DFT results

[r2SCAN+rVV10] W5CoRu5Pt (Imm2), on the lattice of Nb5CoRu5Pt: net magnetization = 0.18 μB per atom
[PET-OMat-S (machine-learned potential)] HgSnAs (C2): formation energy from the elements = 0.09 eV/atom
[DFT (PBEsol)] CaPdBN (P4/nmm), +1% biaxial strain in the (110) plane: cell volume per atom = 13.4 Å³ per atom
[GFN1-xTB (tight binding)] SnGe11 (C222) (remark: without LO-TO splitting): highest Γ-point phonon frequency = 232 cm⁻¹
[DFT (PBEsol)] BaCu2O2 (I41/amd), +3% biaxial strain in the (001) plane: cell volume per atom = 16.7 Å³ per atom; vs lab value: unstrained BaCu2O2 (I41/amd): volume = 16.48 Å³/atom (diffraction)
[PET-OMat-S (machine-learned potential)] EuAg (Pnma): Voigt–Reuss–Hill shear modulus = 18.19 GPa, VRH-averaged elastic modulus E = 46.50 GPa, Poisson's ratio (Hill) = 0.279, longitudinal sound speed in the polycrystalline material = 2.845 km/s, speed of sound (shear waves, polycrystal) = 1.576 km/s, Debye temperature derived from elastic moduli = 169.2 K
[r2SCAN meta-GGA] Hf8NiAg3 (P4/mmm): formation energy from the elements = -0.16 eV/atom
[DFT (PBEsol)] CaLaAu2Pb2 (P-3m1): formation energy from the elements = -0.63 eV/atom
[r2SCAN meta-GGA] wurtzite aluminium nitride, +3% shear strain between [1-100] and [11-20]: theoretical minimum direct band gap = 4.873 eV; vs lab value: unstrained AlN (2H, P63mc): band gap = 6.2 eV (300 K)
[DFT (PBEsol)] WRhCoCu (F-43m) (remark: doubtful: the cell is unstable against strain in DFT): elastic stiffness coefficient c11 = 198.4 GPa, elastic stiffness coefficient c12 = 287.8 GPa, elastic stiffness coefficient c44 = 116.0 GPa
[r2SCAN+rVV10] Pt2Se3 (R-3m): formation energy from the elements = -0.41 eV/atom
[r2SCAN meta-GGA] Nb2Mn2FeAl (Cmcm) (remark: doubtful: it includes the strain energy of another functional's geometry): formation energy from the elements = -0.13 eV/atom
[MVS] VMoBr6 (R-3): net magnetization = 0.62 μB per atom
[PET-OMat-S (machine-learned potential)] TaCo3 (Pmmn): formation energy from the elements = -0.19 eV/atom
[DFT (PBEsol)] γ-dinickel orthosilicate, at 5 GPa: me* = 1.00 m₀
[revTPSS] Mo3Co4Ni5 (P4/mmm), -1.5% uniaxial strain along [110]: N(E) within ~0.4 eV of EF = 1.290 states/eV per atom